Simulation summary

- Tl3VSe4 in I-43m: PBE0 theoretical E_gap 3.05 eV
- half-Heusler HfPdSn in No. 216: DFT (LDA) theoretical E_gap 0.44 eV
- trigonal silicon carbide (SiC) in No. 156: PBE0@PBE theoretical E_gap 2.05 eV [experiment: SiC (α (hexagonal), P63mc): band gap = 2.9 eV]
- bcc molybdenum, pressure: 7.5 GPa: DFT (LDA) theoretical E_gap 0.00 eV [experiment: Mo (Im-3m) at ambient pressure: band gap = 0 eV (a metal, no gap)]
- α-cesium chloride in No. 221: GW (G0W0 from PBE) theoretical E_gap 7.88 eV [experiment: band gap = 8.3 eV]
- cubic boron arsenide, pressure: 5 GPa: DFT-PBEsol theoretical E_gap 1.05 eV [experiment: BAs (zincblende, F-43m) at ambient pressure: band gap = 1.83 eV (single crystal, UV-Vis transmission)]
- PtSnO2 in R-3m: DFT (LDA) theoretical E_gap 0.00 eV
- rhombohedral AlC2Nb in No. 166: DFT-PBE theoretical E_gap 0.00 eV
- rhombohedral B6TaTi2 in No. 166: DFT-PBE theoretical E_gap 0.00 eV
- Na in Im-3m, -0.5% biaxial strain in the (110) plane: vdW-DF2 theoretical E_gap 0.00 eV [experiment: unstrained Na (bcc, Im-3m): band gap = 0 eV (a metal, no gap)]
- trigonal BGaNP in No. 156: HSE06@PBE theoretical E_gap 1.36 eV
- trigonal GaGeHSr in No. 156, same cell size and shape as BaGaGeH: HSE06@PBE theoretical E_gap 0.70 eV
- AlBAs2 in P-4m2: PBEsol0 theoretical E_gap 1.93 eV
- rock-salt strontium sulfide in No. 225: SCAN theoretical E_gap 2.90 eV [experiment: band gap = 4.1 eV (298 K)]
- antifluorite Na2S in Fm-3m, +2% biaxial strain in the (001) plane, other dimensions held: GW (G0W0 from PBEsol) theoretical E_gap 4.04 eV
- orthorhombic CsSn in No. 63: DFT-PBEsol theoretical E_gap 0.00 eV